First-principles data

crystal & symmetry & system & theory & remark & result & experiment \\
\hline
Pt2GeSi(010) surface & Pmc21 & 12.2 Å film & GGA-PBE & - & average distance from each atom to its closest neighbor 2.420 Å; film thickness (nucleus to nucleus) 10.70 Å; shortest interatomic distance d_min 2.341 Å & - \\
PdSi & - & (100)-oriented film, about 11 Å thick, with Al for the outermost Si & r2SCAN meta-GGA & - & work function Φ 4.29 eV & - \\
alpha-Li2O(111) surface & - & 13.4 Å film & GGA-PBE & - & average distance from each atom to its closest neighbor 2.000 Å; film thickness (nucleus to nucleus) 11.96 Å; shortest interatomic distance d_min 1.989 Å & - \\
O3-NaTiO2 & - & Hf_Ti center, 25% Hf & GGA-PBE & - & DOS near EF (about ±0.4 eV) 0.493 states/eV per atom & - \\
In2Ga2As3Sb & Cm & - & GGA-PBEsol & without LO-TO splitting & maximum zone-center phonon frequency (no LO-TO splitting) 256 1/cm & - \\
zinc-blende GaP(110) surface & - & 9.6 Å film & r2SCAN meta-GGA & - & E_vac − E_VBM 5.56 eV & ionisation energy = 5.95 eV ((110) face) \\
MoSBr & F-43m & (001) surface, 10.1 Å film & GGA-PBE & - & EA 4.28 eV & - \\
Sb2Te3 & R-3m & 2D sheet, 3 layers & PBE+D3(BJ) & - & energy of cleavage 0.48 J/m² & - \\